First-principles data

MN15-L predicts that ordered Sn₀.₂₅Ge₀.₁₂₅Si₀.₆₂₅ (P-42m) has a calculated smallest direct gap of 0.693 eV. r2SCAN meta-GGA predicts that AgCuCdSiSe₄ (I-4) has a formation enthalpy of -0.45 eV atom⁻¹. Experimentally, unstrained PtS2 (P-3m1) has a band gap of 0.95 eV (layer-type structure). PBEsol0 gives 1T-PtS₂ (shear strain of +0.75% between the [1-100] and [0001] directions) a calculated bandgap of 1.91 eV. HSE12s gives HfPt (P2₁/m) a calculated bandgap of 0.00 eV. In experiments on Fe2AlB2 (Cmmm), the ordered moment is 1.19 μB (powder, for Fe, 2 K, saturation magnetization per Fe atom). GGA-PBEsol predicts that Fe2AlB2 (Cmmm) (remark: doubtful: it relaxed to a cell whose proportions differ from the given one's by over 8%) has an average DOS within approximately ±0.4 eV of the Fermi level of 0.497 states/eV per atom, a spin polarisation in the vicinity of the Fermi level of -6.25 % and a largest local spin magnetic moment μ_spin of 1.191 μ_B. HSE06 hybrid DFT predicts that Cr₃WSb₈ (P422) (-3.6% biaxial strain parallel to (110)) has an average DOS within approximately ±0.4 eV of the Fermi level of 0.401 states/eV per atom, a spin polarisation in the vicinity of the Fermi level of 22.59 %, a largest local spin magnetic moment μ_spin of 4.035 μ_B, an energy relative to the unstrained structure of 29.20 meV/atom and an avg. in-plane stress (+ = tension) of -6.245 GPa. SevenNet-l3i5 (machine-learned potential) predicts that Sc₂GeSe (R-3m) (shear strain of +3.38% between the [0001] and [1-100] directions) has an energy relative to the unstrained structure of 2.736 meV/atom and a shear stress of 1.244 GPa. Experimentally, CuAlS2 (I-42d) has a volume of 18.57 Å³/atom (diffraction). GGA-PBEsol gives CuAu-ordered CuAlS₂ a volume of 18.0 Å³ per atom.